Simulation summary

Q: What does DFT (r2SCAN) give for PtIrTeSe3 (space group Pm)?
A: The formation energy is -0.4 eV/atom.

Q: What does DFT (r2SCAN) give for orthorhombic Mg$_{3}$BiSb$_{5}$ (space group I2$_{1}$2$_{1}$2$_{1}$) (temperature: 900, carriers: electrons, doping: 19)?
A: The ratio of the best axis's peak power factor with electrons at 900 K by AMSET to the worst axis's at that doping is 2.5, the peak figure of merit with electrons at 900 K for an assumed lattice is 2.09, the electrons' deformation potential is 2.4 eV and the electronic permittivity, as AMSET was given it is 14.9.

As measured, CuBS2 (I-42d) has an optical gap of 3.61 eV (at an unstated temperature, by diffuse reflectance, on a powder).
Task: estimate the hybrid DFT (HSE06) result for CuBS2 (space group Cc).
Answer: computed least direct gap 2.05 eV

Task: estimate the Meep, on r²SCAN with the gap of HSE06 result for rhombohedral Rb$_{2}$GdYS$_{4}$ (space group R$\bar{3}$m).
Answer: wire-grid extinction ratio at 193 nm 28.7 dB and wire-grid transmittance at 193 nm 27 %

Task: estimate the DFT (r2SCAN) result for the (011) surface of monoclinic PbSn$_{2}$O$_{6}$ (space group P2$_{1}$/c).
Answer: surface energy 1.2 J/m2

Task: estimate the TASK result for rhombohedral Lu6MoO12 (space group R-3).
Answer: computed excess of the least direct gap over the band gap in TASK 0.07 eV

Task: estimate the r²SCAN+U result for the (11$\bar{2}$0) surface of rhombohedral Mg$_{3}$NiSi$_{2}$O$_{8}$ (space group R$\bar{3}$m).
Answer: surface energy 2.0 J/m2

Task: estimate the r²SCAN+rVV10 result for the (20-3) surface of GeAs2Te4 (space group Cm) (remark: may be polar).
Answer: surface energy 0.4 J/m2

Task: estimate the r²SCAN, from the optical spectrum result for cubic Na$_{4}$Li$_{8}$Sn$_{3}$Sb (space group Pm$\bar{3}$m).
Answer: plasma energy of the free electrons 3.75 eV

In the lab, CaFe2As2 (I4/mmm) shows an ordered moment of 0.8 μB (for Fe).
Q: What does DFT (r2SCAN) give for tetragonal CaFe$_{2}$As$_{2}$ (Ca122) (space group I4/mmm)?
A: The largest atomic moment is 2.80 μB, the magnetisation is 0.00 T, the size of the spin polarisation at Fermi level is 0.00 % and the lead of parallel spins over the best other order is -141 meV per magnetic atom.

Q: What does DD-r²SCANH with spin-orbit coupling give for orthorhombic InGa$_{2}$P$_{3}$ (space group Cmc2$_{1}$)?
A: The excess of the least direct gap over the band gap by DD-r2SCANH is 0.00 eV.

Q: What does DFT (r2SCAN) give for cubic FeRuSi$_{2}$ (space group Fm$\bar{3}$m)?
A: The volume is 11 Å³/atom.

Q: What does DFT (r2SCAN) give for SmLuO2(O2) (space group Cm) (remark: 4f moments left out)?
A: The magnetic moment is 0.0 μB/atom.

Task: estimate the phonons at Γ and the response to a field (r²SCAN+rVV10) result for cubic BiRhTe (space group P2$_{1}$3) (temperature: 600, bands: hse06, carriers: holes, doping: 19).
Answer: static permittivity, as AMSET was given it 40.7 and polar phonon's effective energy 20 meV

Q: What does r²SCAN+rVV10 give for Ge3Te2Cl6 (space group P-1)?
A: The computed band gap is 0.8 eV.

Q: What does DFT (r2SCAN) give for orthorhombic HfWRe$_{2}$N$_{6}$ (space group Amm2)?
A: The formation energy is -0.8 eV/atom.